B2 CoTi [No. 221] / PBEsol+DMFT / largest lasting moment of a d shell in the paramagnet: 0.494 μB / largest instantaneous moment of a d shell: 1.626 μB
Pb3Mg2S5 [No. 12], gallium atom occupying a lead lattice site (GaPb) (site 1 of 2), 1/12 substitution / DFT-r2SCAN / lattice constant a: 6.845 Å / lattice constant b: 3.956 Å / lattice constant c: 16.91 Å / mean distance from the doped site to its 6 nearest neighbours: 2.909 Å / change in volume per atom: -1.087 %
Ni2Zr2P3 [No. 2], palladium atom occupying a nickel lattice site (PdNi) (site 1 of 2), 1/8 substitution / DFT-r2SCAN / lattice constant a: 3.678 Å / lattice constant b: 7.017 Å / lattice constant c: 8.830 Å / mean distance from the doped site to its 4 nearest neighbours: 2.343 Å / change in volume per atom: 1.470 %
CuIr4 [No. 87], (101) surface, film thickness 12.8 Å / SCAN+rVV10 / density of states within about 0.2 eV of the Fermi level: 0.843 states/eV per atom
Sn4GeS5Se5 [Cm] / PBEsol+D3(BJ) / calculated band gap: 0.68 eV
FeBiLa2O6 [No. 146] / DFT-HSE06 (remark: doubtful: two programs disagree under PBEsol) / calculated widest gap near the Fermi level: 3.302 eV / calculated gap between filled and empty levels: 3.302 eV / largest spin moment on one atom: 4.188 μB
hexagonal zirconium(II) oxide, scandium atom occupying a zirconium lattice site (ScZr) (6-fold site), 5.56% Sc substitution / DFT-HSE06 / density of states within about 0.4 eV of the Fermi level: 0.086 states/eV per atom
GaZn2Ti3 [No. 12], cadmium atom occupying a gallium lattice site (CdGa), 1/6 substitution / DFT-PBEsol / density of states within about 0.4 eV of the Fermi level: 0.918 states/eV per atom
Al6Cu3Sr2 [No. 189], (10-10) surface, film thickness 20.1 Å / DFT-HSE06 (remark: doubtful: it includes the strain energy of another functional's geometry) / surface energy: 0.85 J/m2
paraelectric barium aluminum oxide, bromine atom occupying an oxygen lattice site (BrO) (5-fold site), 12.5% Br substitution / HISS / calculated widest gap near the Fermi level: 3.394 eV / calculated gap between filled and empty levels: 1.816 eV / net spin moment of the cell: 1 μB / largest spin moment on one atom: 0.069 μB; vs lab value: BaAl2O4 (P63): optical gap = 6.5 eV (roughly, at 10 K, by ultraviolet excitation spectroscopy, on a powder)
AlZrSr2O6 [No. 225], neutral missing oxygen atom (VO), 30-atom host supercell / DFT-r2SCAN / density of states within about 0.4 eV of the Fermi level: 0.322 states/eV per atom
NiTa2S6 [C2/m], sheet, 1 layer / HSE06+D3(BJ) (remark: doubtful) / electron affinity: 5.57 eV